[PBEsol] Li2SnBr4Cl2 (space group I4/mmm): calculated band gap = 1.38 eV
[PBE] Mn4Ni3Pd (space group Im-3m), at 8 GPa: magnetic moment = 0.00 μB/atom
[r2SCAN+D4] wurtzite AlN (space group P63mc), +2% biaxial strain in the (0001) plane: lowest optical phonon at the zone centre (negative if imaginary) = 256.9 cm⁻¹, mean electronic relative permittivity = 4.236 [measured: unstrained AlN (P63mc): electronic permittivity = 4.6]
[WC] CoMgO2 (space group P3m1, No. 156), lattice parameters set to MgMnO2 values: magnetic moment = 0.75 μB/atom
[LDA] Mo4WZrN6 (space group P3m1, No. 156), uniaxially strained by +3% along [1-100]: density of states within about 0.4 eV of the Fermi level = 0.437 states/eV per atom
[PBE] Ni3Co3FePt (space group P4mm, No. 99), biaxially strained by -1% in the (001) plane: density of states within about 0.2 eV of the Fermi level = 1.149 states/eV per atom, spin polarisation near the Fermi level = -65.83 %, largest spin moment on one atom = 2.726 μB, energy relative to the unstrained cell = 2.199 meV/atom, mean in-plane stress, positive in tension = -2.599 GPa
[LDA] ordered In0.4Ga0.6N (space group C2, No. 5), uniaxially strained by -1% along [010]: calculated smallest direct gap = 0.677 eV [measured: In0.4Ga0.6N (alloy, P63mc): band gap = 2.05 eV (film, optical transmission)]
[r²SCAN] NbIr2TiO8 (space group Cmmm, No. 65): density of states within about 0.4 eV of the Fermi level = 0.287 states/eV per atom
[r²SCAN] ZnMg5S6 (space group C2/m, No. 12), uniaxially strained by -1% along [100]: lattice constant a = 18.81 Å, lattice constant b = 3.663 Å, lattice constant c = 6.344 Å, density = 3.050 g/cm³, mean distance to the nearest neighbour = 2.568 Å, shortest distance from S to its first shell of neighbours = 2.544 Å
[r²SCAN] ZrSeTe, two-dimensional (2D) nanosheet (remark: doubtful): ionization potential = 5.94 eV
[PW91] Ta3CaSr2O9 (space group P4/mmm, No. 123) (remark: doubtful): density of states within about 0.4 eV of the Fermi level = 0.222 states/eV per atom
[PBE] SrSnS3 (space group Pnma): volume = 24.5 Å³/atom
[PET-OMAD-S (machine-learned potential)] AlSc2Y2N5 (space group C2/m, No. 12): bulk modulus = 176 GPa
[PBE] Zr2CaSr2O7 (space group I4mm, No. 107): calculated smallest direct gap = 3.411 eV
[PBE] indium monosulfide, two-dimensional (2D) nanosheet, uniaxial strain of +0.8% in the sheet plane, transverse to the shortest primitive vector: ionization potential = 6.34 eV
[HSE06] potassium hexahydridoplatinate (space group Fm-3m, No. 225): calculated band gap = 5.06 eV